Calculated properties

Q: What does r2SCAN+U+rVV10 give for Ca₄FeO₅ (R3̄m)?
A: The average volume per atom is 12.8 Å3/atom.

Task: estimate the r2SCAN+rVV10 result for NbSeCl₃ (P2/c).
Answer: ρ 3.73 g/cm3, decomposition energy (negative if stable) -6 meV/atom and E_coh 4.08 eV per atom

Q: What does r2SCAN give for Zr₂Cr₃Si₃H (P4/nmm)?
A: The largest atomic magnetic moment is 2.60 μ_B, the volume magnetization μ0M is 0.00 T, the spin polarization ratio at the Fermi energy (absolute value) is 0.0 % and the energy change from FM to the most stable non-FM ordering is -315.9 meV per magnetic atom.

Task: estimate the r2SCAN+rVV10 result for MgCrSiO₄ (Imma).
Answer: ρ 4.06 g/cm3, decomposition energy (negative if stable) 146 meV/atom and E_coh 5.78 eV per atom

Task: estimate the RPBE result for demicheleite-(Cl) (BiSCl) (compare: mixture).
Answer: RPBE equilibrium volume 38.04 Å3/atom and energy of formation E_f at the RPBE level -0.641 eV per atom
In experiments on it, the volume is 25.33 Å³/atom (diffraction) and the formation enthalpy is -207.5 kJ/mol (powder, 298 K, decomposition pressure measurements).

Task: estimate the r2SCAN result for Zn3Ni3Co2Se8 (P-4).
Answer: ρ 5.47 g/cm3, decomposition energy (negative if stable) 84 meV/atom, E_coh 3.45 eV per atom and D(EF) 0.28 per eV per atom

Q: What does r2SCAN+U give for CaMo2O4 (I41/amd)?
A: The largest atomic magnetic moment is 1.72 μ_B, the volume magnetization μ0M is 0.00 T and the energy change from FM to the most stable non-FM ordering is -116.2 meV per magnetic atom.

Task: estimate the PBE result for Cs₃Ag₂Cd₃F₁₂ (P1).
Answer: E_f -2.06 eV per atom

Q: What does r2SCAN give for NaBiMgIrO6 (P21)?
A: The average volume per atom is 11.8 Å3/atom.

Q: What does optB86b-vdW give for Ho₂ScInO₆ (C2/m)?
A: The E_f is -3.23 eV per atom.

Q: What does r2SCAN+U give for SrCr(BO3)2 (P-1) (remark: the magnetic order is undecided)?
A: The net spin moment is 0.20 μB per atom.

Task: estimate the r2SCAN+rVV10 result for Cs₂GeTeO₆ (P3̄1c).
Answer: calculated VBM–CBM gap 3.46 eV

Q: What does r2SCAN give for BiCu₃Ir₄O₁₂ (Im3̄) (remark: the magnetic order is undecided)?
A: The net spin moment is 0.29 μB per atom.

Q: What does r2SCAN give for LiMn2Sn2S8 (C2) (remark: the magnetic order is undecided)?
A: The net spin moment is 0.23 μB per atom.

Task: estimate the r2SCAN+U result for MnV2O5 (P-1).
Answer: net spin moment 0.88 μB per atom

Q: What does r2SCAN+rVV10 give for double perovskite Cs₂AgAsCl₆ (Fm3̄m)?
A: The ρ is 3.97 g/cm3, the decomposition energy (negative if stable) is -5 meV/atom and the E_coh is 3.07 eV per atom.

Task: estimate the r2SCAN+U (on a learned potential's structures, which DFT didn't relax again where its forces were small, with any size correction from that potential's own relaxations) result for double perovskite Sr₂NiMoO₆ (I4/m) (ion: Sr, by: vacancy, directions: 1).
Answer: strontium vacancy migration energy 3.04 eV

Q: What does r2SCAN give for CuPdTeSe3 (Pc)?
A: The net spin moment is 0.00 μB per atom.

Q: What does PBE give for SiO2 (C2/c)?
A: The ρ is 2.41 g/cm3, the decomposition energy (negative if stable) is 10 meV/atom and the E_coh is 6.38 eV per atom.
Experimentally, SiO2 (phase not stated) has a density of 2.65 g/cm³ (crystalline). Experimentally, SiO2 (quartz, P3121) has a cohesive energy of 434 kcal/mol, or 6.27 eV per atom.

Q: What does r2SCAN give for Fe₃Pd (Fm3̄m)?
A: The net spin moment is 2.31 μB per atom.

Q: What does PBE give for WOsB (Pnma)?
A: The ρ is 17.54 g/cm3, the decomposition energy (negative if stable) is 211 meV/atom, the E_coh is 7.72 eV per atom and the D(EF) is 0.62 per eV per atom.

Task: estimate the r2SCAN result for CeIrAl (Pnma).
Answer: largest atomic magnetic moment 0.56 μ_B, volume magnetization μ0M 0.07 T and spin polarization ratio at the Fermi energy (absolute value) 57 %

Q: What does r2SCAN give for CsFeF3 (Cm)?
A: The largest atomic magnetic moment is 3.47 μ_B and the volume magnetization μ0M is 0.00 T.
Experimentally, CsFeF3 (6H hexagonal perovskite, P63/mmc) has a saturation moment per atom of 0.262 μB (4.2 K).

Task: estimate the r2SCAN+rVV10 result for TlFeSbBr6 (P-1).
Answer: average volume per atom 31.9 Å3/atom